Computed values

Within rev-vdW-DF2, Mn (Fm-3m) is found to have a V/N of 10.7 Å3/atom. In experiments on Mn (I-43m), the volume is 12.20 Å³/atom (diffraction).

Within LDA, trigonal AlBSb2 (P-3m1, trigonal) is found to have a formation energy per atom of 0.35 eV/atom.

tetragonal NaNbO3 (P4/mbm) was studied in SevenNet-0 (machine-learned potential), where its V/N equals 12.5 Å3/atom. Measurements on NaNbO3 (Pbcm) find a volume of 11.88 Å³/atom (diffraction).

Within PBEsol, PbGe2Te3 (Immm) is found to have a V/N of 28.3 Å3/atom.

Within PBE, beta-Cu2HgI4 (I-42m) (+2.4% uniaxial strain along [110]) is found to have a me* of 0.19 m_e.

Co3GeSi2 (Cmmm) (-1% biaxial strain in the (010) plane) was studied in vdW-DF, where its density of states within about 0.2 eV of the Fermi energy equals 0.820 states/eV per atom, its electron spin polarization in an energy window around EF equals -42.34 % and its maximum local spin moment equals 0.468 μ_B.

tetragonal HgGaO2 (P4mm, tetragonal) was studied in MACE-MPA-0 (machine-learned potential) (remark: doubtful: it includes the strain energy of another functional's geometry), where its formation energy per atom equals -0.74 eV/atom.

monoclinic Cd5HgS6 (Cm, monoclinic) (biaxial ε∥ = +1.5%, (001) plane) was studied in Stillinger-Weber (force field), where its V/N equals 25.4 Å3/atom.

Within PBE, tetragonal PbHfO2S (P4/mmm, tetragonal) is found to have a V/N of 17.7 Å3/atom.

cubic Sr2WMoO6 (Fm-3m, cubic) was studied in SevenNet-l3i5 (machine-learned potential), where its V/N equals 13.8 Å3/atom.

rock-salt LaAs (Fm-3m, cubic) was studied in PBEsol, where its V/N equals 28.5 Å3/atom. Experiment gives it a volume of 29.09 Å³/atom (diffraction).

Within PBE, rhombohedral Mg2SnSiO6 (R3, rhombohedral) (biaxial ε∥ = +0.75%, (10-10) plane) is found to have a c lattice constant of 13.88 Å, a calculated density of 4.653 g/cc, a ⟨dNN⟩ of 1.901 Å, a d_min(Mg–first shell) of 2.022 Å, a largest Mg–ligand distance in the first coordination shell of 2.285 Å and a strain perpendicular to the (10-10) plane of -0.442 %.